At the DFT (PBEsol) level, NbTiHfN<sub>3</sub> (P3m1, No. 156) shows a volume of 10.4 A^3/atom.
At the DFT (PBEsol) level, a nanosheet of CoTe<sub>2</sub> (180°-twisted bilayer, Te-on-Co stacking) shows an electron work function of 4.85 eV.
At the DFT-LDA level, a nanosheet of WSTe (180°-twisted bilayer, S-on-Te stacking) (remark: doubtful) shows an electron affinity χ of 3.27 eV.
According to DFT (PBEsol), SnSiGe2 (P3m1) has a unit-cell parameter a of 4.114 Å, a c of 6.788 Å, a mass per unit volume of 4.875 g/cm^3, an average nearest-neighbour interatomic distance of 2.471 Å and an average distance between Sn and its 4 nearest neighbours of 2.576 Å.
According to LDA (VWN), a nanosheet of IrO<sub>2</sub> (two stacked monolayers, same orientation, oxygen above deeper-lying oxygen) has a density of states within about 0.2 eV of the Fermi energy of 0.856 states/eV per atom.
According to SevenNet-l3i5 (machine-learned potential), SnPbSeS (P4/mmm) has a volume of 27.4 A^3/atom.
According to PBE+D3(BJ), TiHfSe<sub>2</sub>Te<sub>2</sub> (P3m1, No. 156) has a volume of 24.7 A^3/atom.
According to r²SCAN+rVV10, TiSnSe<sub>4</sub> (I-4, No. 82) has a m<sub>h</sub>* (harmonic average over directions) of 0.729 m0.
At the DFT (PBE) level, PtRh (P4/mmm, No. 123) (1/1 SL) shows a density of states within about 0.4 eV of the Fermi energy of 1.671 states/eV per atom, an orientationally averaged unscreened plasma frequency of 8.771 eV, a Drude plasma frequency for light polarized in the basal plane of 8.643 eV, a Drude ħω_p (c-axis component) of 9.021 eV, a ρ<sub>0λ</sub> averaged over transport directions of 3.332 10⁻¹⁶ Ω m² and a basal-plane ρλ of 3.400 10⁻¹⁶ Ω m².
At the DFT-LDA level, WGeSi (I4mm, No. 107) shows a density of states within about 0.4 eV of the Fermi energy of 0.192 states/eV per atom.
According to DFT (PBE), bcc W has a density of states within about 0.4 eV of the Fermi energy of 0.473 states/eV per atom, an orientationally averaged unscreened plasma frequency of 7.431 eV and a ρ<sub>0λ</sub> averaged over transport directions of 8.545 10⁻¹⁶ Ω m². Experiment gives it a plasma energy of 6.41 eV (Drude fit by eye to infrared optical constants). Experiment gives W (Im-3m) a product of resistivity and mean free path of 10.1 10⁻¹⁶ Ω m² (film, by Fuchs' model, Fuchs-Sondheimer fit of resistivity against thickness).
At the rev-vdW-DF2 level, a nanosheet of FeBr<sub>2</sub> (bilayer, 180° twist, Br on top of Br) shows a density of states within about 0.2 eV of the Fermi energy of 0.936 states/eV per atom, a spin polarisation near the Fermi level of -100 %, a maximum spin magnetic moment on a single atom of 3.451 Bohr magnetons and an interlayer binding energy E<sub>b</sub> of the two sheets of 0.163 J/m2.